First-principles data

V$_6$Mo$_3$Ti$_2$Cr (space group Immm) by PET-OMat-S (machine-learned potential) => average volume per atom 14.3 Å³/atom
BaSr$_4$N$_2$O$_2$ (space group C2/m) by r2SCAN+D3(BJ) => average volume per atom 21.4 Å³/atom
CaRuCoAs2 (space group I-4m2) by hybrid DFT (HSE06) (remark: doubtful: it relaxed to a cell whose proportions differ from the given one's by over 8%) => average volume per atom 16.7 Å³/atom
Si$_3$C (space group R3m), P = 2.5 GPa by DFT (LDA) => average volume per atom 13.8 Å³/atom
ordered In$_{0.5}$Ga$_{0.5}$S (space group R3m), -3% (0001) biaxial strain by r2SCAN+D3(BJ) => average volume per atom 22.8 Å³/atom
SrAg$_3$Ga (space group I4mm) by DFT (r2SCAN) => average volume per atom 22.7 Å³/atom
AlBN$_2$ (space group Pmn2$_1$), -1.5% (001) biaxial strain by DFT (r2SCAN) => average volume per atom 7.9 Å³/atom
B2 ScZn (space group Pm-3m) by DFT (PBEsol) => average volume per atom 18.0 Å³/atom [experiment: volume 18.80 Å³/atom (diffraction)]
Zn3Cu (space group P63/mmc) by hybrid DFT (HSE06) => average volume per atom 13.7 Å³/atom
NaAgCaPbCl$_6$ (space group R3) by DFT (LDA) => average volume per atom 25.1 Å³/atom
SbInSe3 (space group R3c) by hybrid DFT (HSE06) => average volume per atom 29.0 Å³/atom
Mg$_2$CdNd (space group Fm$\bar{3}$m) by PBEsol+U => average volume per atom 24.6 Å³/atom
Mg2HfZr3In6 (space group I4mm) by TM => average volume per atom 21.5 Å³/atom
YPdCdGe$_2$ (space group I$\bar{4}$m2) by DFT (PBEsol) => average volume per atom 18.9 Å³/atom
InBN2 (space group P-4m2), at 4.5 GPa by DFT (PBEsol) => average volume per atom 9.7 Å³/atom
La4SnSe3 (space group I4/mmm), +1.6% uniaxial strain along [100] by DFT (PBEsol) => average volume per atom 29.4 Å³/atom
CuLaO$_2$ (space group R$\bar{3}$m) by PET-OMAD-S (machine-learned potential) (remark: doubtful: it relaxed to a cell whose proportions differ from the given one's by over 8%) => average volume per atom 13.4 Å³/atom
Si$_2$CSn (space group Fmm2), -3% (010) biaxial strain by DFT (PBEsol) => average volume per atom 17.8 Å³/atom
MgWSe$_4$ (space group P2/c) by PET-OMAD-S (machine-learned potential) => average volume per atom 23.1 Å³/atom
Ca$_2$Cu$_2$In (space group Immm) by hybrid DFT (HSE06) => average volume per atom 23.1 Å³/atom
Na$_2$Bi$_2$O$_2$SSe (space group P4mm), under uniaxial strain of +0.75% in the [001] direction by DFT (r2SCAN) => average volume per atom 19.2 Å³/atom
MgAu2Sn (space group Pm) by SevenNet-l3i5 (machine-learned potential) (remark: doubtful) => average volume per atom 20.9 Å³/atom
Ag$_2$HgGeS$_4$ (space group I$\bar{4}$2m) by vdW-DF => average volume per atom 25.3 Å³/atom
Zr$_2$WN (space group P6$_3$/mmc) by r2SCAN+D3(BJ)-ATM => average volume per atom 15.9 Å³/atom